{"formula": "ordered GaTe0.5Se0.5", "sg": "Pmma", "xc": "HSE06+D3", "calculated band gap [eV]": 0.92, "experiment": "GaTe0.5Se0.5 (alloy, monoclinic, C2/m): band gap = 1.8 eV (nanostructure, photoluminescence)"}
{"formula": "tetragonal lithium metaborate", "xc": "HSE06", "calculated band gap [eV]": 9.21, "experiment": "LiBO2 (P21/c): optical gap = 7.56 eV (vacuum-UV transmission cutoff)"}
{"formula": "LiCa7Mg16F48", "sg": "C2", "xc": "r²SCAN", "calculated band gap [eV]": 1.13}
{"formula": "ZnBeSe2", "sg": "I-42d", "xc": "HSE06", "calculated band gap [eV]": 3.60}
{"formula": "stannic sulfide", "sg": "P-31c", "xc": "r2SCAN+rVV10", "calculated band gap [eV]": 1.79, "experiment": "SnS2 (hexagonal, P-3m1): band gap = 2.3 eV"}
{"formula": "LaPaO4", "sg": "I41/amd", "xc": "HSE06", "calculated band gap [eV]": 4.61}
{"formula": "Cd3BeO4", "sg": "Pmn21", "xc": "HSE06", "calculated band gap [eV]": 1.84}
{"formula": "CdGeN2", "sg": "Pna21", "xc": "HSE06", "calculated band gap [eV]": 2.28}